We ran PET-MAD-S 1.6 (machine-learned potential) on In3PAsSb (Imm2) and found that its average volume per atom is 29 A^3/atom. We ran MACE-MPA-0 (machine-learned potential) on AsGaTb (P-6m2, No. 187) and found that its average volume per atom is 21 A^3/atom. In experiments on GeO2 (P42/mnm), the volume is 9.26 Å³/atom (diffraction). When cristobalite-type germanium dioxide (P4_12_12, No. 92) is calculated with DFT (LDA), the average volume per atom is 14 A^3/atom. When CdClGaS2 (P2/m, No. 10) is calculated with DFT-PBE, the average volume per atom is 24 A^3/atom. We ran DFT-r2SCAN on Al6As5P (Cm, No. 8) and found that its average volume per atom is 22 A^3/atom. We ran DFT-PBEsol on ordered Hf0.25Zr0.25Ti0.5Si (Pmmm, No. 47) and found that its average volume per atom is 16 A^3/atom. In the lab, unstrained TiS2 (P-3m1) shows a volume of 18.96 Å³/atom (diffraction). When TiS2 (titanium disulfide) (P-3m1, No. 164) (-3% biaxial strain in the (0001) plane) is calculated with PBE+D3(BJ), the average volume per atom is 17 A^3/atom. We ran DFT-PBEsol on AlBInN3 (P2_1, No. 4) and found that its average volume per atom is 10 A^3/atom. When unstrained TaB2 (P6/mmm) is measured, the volume is 8.98 Å³/atom (diffraction). We ran LAK on hexagonal tantalum diboride (+1.5% biaxial strain in the (0001) plane) and found that its average volume per atom is 9 A^3/atom. In experiments on unstrained Co2SiO4 (Pnma), the volume is 10.51 Å³/atom (2 K, diffraction). When Co2SiO4 (Fd-3m) (+1.5% biaxial strain in the (001) plane) is calculated with SevenNet-l3i5 (machine-learned potential), the average volume per atom is 10 A^3/atom. When Ag3CdSnZn3 (Pmm2, No. 25) (-0.8% biaxial strain in the (100) plane) is calculated with DFT-PBEsol, the average volume per atom is 18 A^3/atom. We ran GFN1-xTB (tight binding) on MoS8TaW2 (P-6m2, No. 187) and found that its average volume per atom is 17 A^3/atom. Experiment gives unstrained NaH (Fm-3m) a volume of 14.53 Å³/atom (diffraction). When NaH (Fm-3m) (-0.75% biaxial strain in the (001) plane) is calculated with DFT-PBE, the average volume per atom is 14 A^3/atom. As measured, unstrained NiSi2 (Fm-3m) has a volume of 13.17 Å³/atom (diffraction). We ran PET-MAD-S 1.6 (machine-learned potential) on NiSi2 (nickel disilicide) (Fm-3m, No. 225) (+1.5% uniaxial strain along [001]) and found that its average volume per atom is 13 A^3/atom. Experimentally, SrRuO3 (Pnma) has a volume of 12.08 Å³/atom (diffraction). We ran DFT-PBEsol on cubic SRO (Pm-3m, No. 221) and found that its average volume per atom is 12 A^3/atom. Experiment gives SrSnO3 (Pnma) a volume of 13.13 Å³/atom (diffraction). When tetragonal perovskite strontium stannate is calculated with PBEsol+D3(BJ), the average volume per atom is 13 A^3/atom. When AlGa4InN6 (Cm, No. 8) (-2% biaxial strain in the (010) plane) is calculated with DFT-PBEsol, the average volume per atom is 12 A^3/atom. We ran DFT-r2SCAN on InBiC3N6 (R3c) and found that its average volume per atom is 16 A^3/atom. We ran DFT-PBEsol on LaFe2 (Fd-3m) (spins alternating (001) planes) and found that its average volume per atom is 16 A^3/atom. As measured, Nb2O5 (C2/c) has a volume of 11.91 Å³/atom (diffraction). We ran DFT-PBEsol on Nb2O5 (niobium pentoxide) (Pmmn, No. 59) and found that its average volume per atom is 14 A^3/atom. We ran PBE+D3(BJ) on MoReS2Se2 (P3m1, No. 156) and found that its average volume per atom is 18 A^3/atom. When Bi4SnTe7 (P-3m1, No. 164) is calculated with rev-vdW-DF2, the average volume per atom is 34 A^3/atom. We ran rev-vdW-DF2 on AsBiO6Ru2 (R3, No. 146) and found that its average volume per atom is 12 A^3/atom. We ran DFT-PBE on Ge5Sn (R32, No. 155) and found that its average volume per atom is 22 A^3/atom. When Al5Nb (P6_322, No. 182) is calculated with DFT-r2SCAN, the average volume per atom is 16 A^3/atom. We ran PBE+D3 on ordered Sn0.1Ge0.9 (Imm2, No. 44) and found that its average volume per atom is 25 A^3/atom. When ordered Cd0.25Hg0.75S0.25Te0.75 (Pmm2, No. 25) (+1.5% uniaxial strain along [100]) is calculated with PET-OMAD-S (machine-learned potential), the average volume per atom is 32 A^3/atom. We ran rVV10 on ordered Ge0.75Si0.25 (P-4m2, No. 115) (-3% biaxial strain in the (100) plane) and found that its average volume per atom is 22 A^3/atom. When AlBi2O6Ti (R3, No. 146) is calculated with PET-OMat-S (machine-learned potential), the average volume per atom is 12 A^3/atom. Experiment gives In3Y (Pm-3m) a volume of 24.33 Å³/atom (diffraction). We ran DFT-r2SCAN on L12 In3Y and found that its average volume per atom is 25 A^3/atom. Experiment gives Ag (Fm-3m) a volume of 16.87 Å³/atom (diffraction). We ran r2SCAN+rVV10 on Ag (silver) and found that its average volume per atom is 17 A^3/atom. When Al2Ni (I4/mmm, No. 139) is calculated with DFT-PBEsol, the average volume per atom is 13 A^3/atom.